[PBEsol] CaPtH4 (Immm, no. 71): mean atomic volume = 10.3 Å³/atom
[HSE12s+SOC] BaIr2Cu (R3m, no. 160), -3.6% biaxial strain in the (0001) plane: mean atomic volume = 21.4 Å³/atom
[rev-vdW-DF2] YAuS2 (R-3m): mean atomic volume = 26.4 Å³/atom
[PET-OMat-S (machine-learned potential)] monoclinic hafnium molybdate (C2/c, no. 15), -3% uniaxial strain along [100]: mean atomic volume = 13.4 Å³/atom
[PBEsol] CsAcF4 (P4/mmm, no. 123), +1% uniaxial strain along [001]: mean atomic volume = 20.6 Å³/atom
[PET-OMAD-S (machine-learned potential)] CuAlTe2 (I-42d): mean atomic volume = 27.0 Å³/atom
[HSE06] antiperovskite Sc3InN: mean atomic volume = 17.6 Å³/atom; vs experiment: volume = 17.60 Å³/atom (diffraction)
[HISS] iron orthotantalate (FeTaO4) (F222, no. 22): mean atomic volume = 12.2 Å³/atom